Computed values

tetragonal As₂CuGa₃Se₂ (P4̄m2) was studied in r²SCAN, where its calculated minimum vertical band gap equals 0.298 eV.
9R perovskite BaO₃Si (+2.4% (112̄0) biaxial strain) was studied in HSE, where its calculated minimum vertical band gap equals 5.176 eV.
4H-Ge (+1.2% (112̄0) biaxial strain) was studied in HSE12s, where its calculated minimum vertical band gap equals 0.536 eV, its strain energy equals 3.587 meV per atom and its average of the two in-plane principal stresses (tension taken as positive) equals 2.122 GPa.
Within N12-SX, rhombohedral AlBP₂ (R3m) (P = 4.5 GPa) is found to have a calculated minimum vertical band gap of 2.647 eV.
Within HSE, tetragonal BeCdSe₂ (P4̄m2) (+0.5% (001) biaxial strain) is found to have a calculated minimum vertical band gap of 2.506 eV.
Cs2TeO4 (I4/mmm) was studied in RS-DDH, where its calculated minimum vertical band gap equals 4.400 eV.
tetragonal AgS₂Sc (P4̄2₁m) (with the lattice vectors of ScAgSe₂) was studied in HSE, where its calculated minimum vertical band gap equals 1.811 eV.
Within WC, rhombohedral N₂SrZr (R3̄m) (+1.2% (0001) biaxial strain) is found to have a calculated minimum vertical band gap of 0.745 eV.
Within GW (G₀W₀@HSE06), trigonal CdMg₂Te₆Zn₃ (P3m1) ((0001) plane strained biaxially by +2.4%, remaining dimensions unchanged) is found to have a calculated minimum vertical band gap of 2.367 eV.
monoclinic Hg₂MgS₅SeZn₃ (Cm) was studied in B1WC, where its calculated minimum vertical band gap equals 1.566 eV.
Within rVV10, hexagonal GaS is found to have a calculated minimum vertical band gap of 1.072 eV. Measurements on it find a smallest direct gap of 3.05 eV (hexagonal).
Within AM05, monoclinic ordered Mg₀.₅Cd₀.₂₅Zn₀.₂₅Te (Cm) (+1.5% strain applied along the [010] axis) is found to have a calculated minimum vertical band gap of 1.393 eV.
CuPt-ordered InAlP2 (R3m) (at 1.5 GPa) was studied in evGW0@r²SCAN, where its calculated minimum vertical band gap equals 2.722 eV. In experiments on Al0.5In0.5P (alloy, F-43m), the smallest direct gap is 2.69 eV (film, 5 K).
orthorhombic ordered In₀.₂Al₀.₈Sb₀.₂As₀.₈ (Imm2) (P = 6 GPa) was studied in HSE, where its calculated minimum vertical band gap equals 0.889 eV.
Within r²SCAN0, cubic AuBrCsRb (F4̄3m) (with the lattice vectors of CsRbAuI) is found to have a calculated minimum vertical band gap of 4.788 eV.
chalcopyrite LiInS2 (I-42d) was studied in GW (G₀W₀@r²SCAN), where its calculated minimum vertical band gap equals 3.805 eV. As measured, LiInS2 (Pna21) has a band gap of 3.59 eV (298 K).